First-principles data

r2SCAN+rVV10 run on MnAuO₃ (space group P1̄, triclinic), H_O center (next to 1 Au and 2 Mn), 1 out of 18 (remark: not the ground state) finished: calculated largest energy gap near the Fermi level = 0.521 eV, calculated energy of the lowest unoccupied state relative to the highest occupied state = 0.521 eV
DFT-HSE06 run on TiVO₄ (space group P2₁/m, monoclinic), Br_O center (site 4 of 4), 1 out of 16 (remark: doubtful) finished: calculated largest energy gap near the Fermi level = 2.146 eV
DD-RSH-CAM run on HfZrPtS₆ (space group P3m1, trigonal) finished: calculated largest energy gap near the Fermi level = 1.284 eV, calculated energy of the lowest unoccupied state relative to the highest occupied state = 1.284 eV
vdW-DF-cx run on Zn₂SiO₄-V (space group Imma, orthorhombic) finished: calculated largest energy gap near the Fermi level = 2.341 eV, calculated energy of the lowest unoccupied state relative to the highest occupied state = 2.341 eV; vs lab value: Zn2SiO4 (willemite, R-3): band gap = 5.4 eV
DFT-HSE06 run on kesterite Ag₂ZnGeSe₄, Ga_Ge center, 1 out of 5 finished: calculated largest energy gap near the Fermi level = 1.220 eV, calculated energy of the lowest unoccupied state relative to the highest occupied state = 0.000 eV
DFT (LDA) run on FeGa₃ (space group P4₂/mnm, tetragonal) finished: calculated largest energy gap near the Fermi level = 0.381 eV, calculated energy of the lowest unoccupied state relative to the highest occupied state = 0.381 eV
DFT-HSE06 run on rock-salt PbS, Bi_Pb center, 1 out of 16 finished: calculated largest energy gap near the Fermi level = 0.679 eV, calculated energy of the lowest unoccupied state relative to the highest occupied state = 0.000 eV; vs lab value: undoped PbS (Fm-3m): band gap = 0.41 eV (powder, diffuse reflectance)
DFT-HSE06 run on La₂PbSnO₆ (space group R3, rhombohedral), V_Sn[0] center, 40-site supercell finished: calculated largest energy gap near the Fermi level = 1.931 eV, calculated energy of the lowest unoccupied state relative to the highest occupied state = 1.931 eV
mBEEF run on K₂HF (space group P4/mmm, tetragonal), Sr_K center (next to 4 F and 2 H), 1 out of 16 finished: calculated largest energy gap near the Fermi level = 4.418 eV, calculated energy of the lowest unoccupied state relative to the highest occupied state = 0.000 eV
DFT-r2SCAN run on CaAl2O4 (space group P21/m), Rh substituting for Ca, 1 in 4 (remark: doubtful) finished: calculated largest energy gap near the Fermi level = 2.270 eV
DFT-PBEsol run on Hf5S6Se4 (space group C2/m), I substituting for Se (site 1 of 2), 1 in 12 finished: calculated largest energy gap near the Fermi level = 0.772 eV, calculated energy of the lowest unoccupied state relative to the highest occupied state = 0.000 eV; vs lab value: undoped HfS1.2Se0.8 (alloy, CdI2-type layered hexagonal, P-3m1): band gap = 1.66 eV (300 K, optical absorption)
DFT-HSE06 run on Mg₂SiO₄ (space group P3̄m1, trigonal), In_Si center, 1 out of 6 finished: calculated largest energy gap near the Fermi level = 5.021 eV, calculated energy of the lowest unoccupied state relative to the highest occupied state = 0.720 eV, net magnetic moment of the simulation cell (spin only) = 1 μ_B, largest local spin magnetic moment μ_spin = 0.268 μ_B; vs lab value: undoped Mg2SiO4 (forsterite, Pnma): band gap = 8.7 eV (300 K, normal-incidence specular reflectance)